GaB3As3Bi (No. 156) was studied in HSE, where its calculated Eg equals 0.5 eV.
Within HSEsol, ReVS3Se (No. 156) is found to have a calculated Eg of 0.0 eV.
Within MS2, SbNO (No. 9) (under biaxial strain of +0.5% in the (001) plane) is found to have a calculated Eg of 1.7 eV.
Sc2GaP (scandium gallium phosphide) (No. 63) was studied in HISS, where its calculated Eg equals 0.0 eV.
Within GGA-PBEsol, Sc4Zr2In2ON (No. 139) is found to have a calculated Eg of 0.0 eV.
LiTiTe2 (P-3m1) was studied in r²SCAN, where its calculated Eg equals 0.0 eV.
Within HSE, intermetallic MgAuIn (No. 216) (in the MgPtIn lattice) is found to have a calculated Eg of 0.0 eV.
Within HSE, CaAuSi2 (calcium gold silicide) (No. 194) is found to have a calculated Eg of 0.0 eV.
TiSi2-type RuAl2 was studied in WC (remark: doubtful: the gap is so narrow that the bands may be crossed or inverted), where its calculated Eg equals 0.1 eV. Experiment gives it a band gap of 0.3 eV (polycrystal, 95% dense, Arrhenius fit of resistivity above 500 K).
Within HSE, CsKSe (P42/mmc) (on the lattice of CsRbSe) is found to have a calculated Eg of 2.3 eV.
La3YO6 (lanthanum yttrium oxide) (No. 8) was studied in HSE, where its calculated Eg equals 5.4 eV.
Within HSE12s, LaYSeP (No. 160) is found to have a calculated Eg of 0.0 eV.